Calculated properties

* orthorhombic YCu2 (space group Imma): r²SCAN+rVV10 volume per atom 17.4 Å³ per atom; vs expt.: volume = 18.07 Å³/atom (diffraction)
* weissbergite (thallium antimony disulfide): PBE0 theoretical minimum direct band gap 2.86 eV; vs expt.: smallest direct gap = 1.69 eV (300 K, reflectivity)
* sulvanite Cu3VS4 (space group P-43m): SCAN cell length a 5.356 Å; vs expt.: a = 5.38 Å (H2_4, diffraction)
* hexagonal Sc5Sn3 (space group P6_3/mcm): r²SCAN+D4 enthalpy of formation -0.78 eV per atom
* rock-salt lanthanum monosulphide (space group Fm-3m): GGA-PBEsol zone-centre transverse optical phonon frequency 268 cm^-1
* tetragonal iron hemiboride: HSE06 hybrid DFT cell length a 5.201 Å, c 4.238 Å; vs expt.: a = 5.109, c = 4.249 Å (tetragonal I4/mcm, 0 K)
* monoclinic Cs2ZnGe3S8 (space group P2_1/c), based on the r²SCAN-rVV10 crystal structure: LAK (remark: it relaxed far from the starting structure) theoretical Eg 2.65 eV; vs expt.: Cs2ZnGe3S8 (phase not stated): band gap = 3.32 eV
* Ba2ZnWO6 (space group Fm-3m): optB86b-vdW cell length a 8.129 Å; vs expt.: a = 8.116 Å
* SrCd2Sb2 (space group P-3m1): LAK cell length a 4.854 Å, c 8.038 Å; vs expt.: a = 4.709, c = 7.822 Å (diffraction)
* Ti2GeC MAX phase: BLYP elastic stiffness c33 258 GPa, elastic stiffness c44 93.0 GPa, elastic stiffness c66 91.1 GPa
* rhombohedral LuFe2O4 (space group R-3m): r²SCAN+D4 longitudinal acoustic velocity (vL) 6.02 km/s, shear wave velocity 2.97 km/s, Debye temperature 434 K
* monoclinic Ag7PbP3S12 (space group P2_1/c): r2SCAN meta-GGA b lattice parameter 9.925 Å, c 21.338 Å, interaxial angle β 119.00 deg